Computed values

When antiferroelectric orthorhombic HfPbO3 is calculated with GGA-PBEsol, the mean atomic volume is 13.9 Å3/atom. Measurements on HfPbO3 (Pbam) find a volume of 14.12 Å³/atom (diffraction).

When LaBi2O4I [P4/mmm] is calculated with r2SCAN+D4, the mean atomic volume is 19.4 Å3/atom. When it is measured, the volume is 19.32 Å³/atom (diffraction).

We ran r²SCAN on triclinic ZnP2H2 [P1] and found that its mean atomic volume is 15.0 Å3/atom.

When orthorhombic Pd3Ba4As3 [Amm2] is calculated with r²SCAN, the mean atomic volume is 28.4 Å3/atom.

When monoclinic NaTeF5 [Cm] is calculated with r²SCAN, the mean atomic volume is 15.3 Å3/atom. In the lab, NaTeF5 (Pnma) shows a volume of 15.44 Å³/atom (diffraction).

We ran r²SCAN on K2Zr11NbTe8 [Cmmm] and found that its mean atomic volume is 28.7 Å3/atom.

We ran r2SCAN+rVV10 on alpha-PbO2 and found that its mean atomic volume is 13.5 Å3/atom. When it is measured, the volume is 13.49 Å³/atom (diffraction).

We ran r²SCAN on YAH (AlYO3) and found that its mean atomic volume is 11.8 Å3/atom. When AlYO3 (P63/mmc) is measured, the volume is 12.34 Å³/atom (diffraction).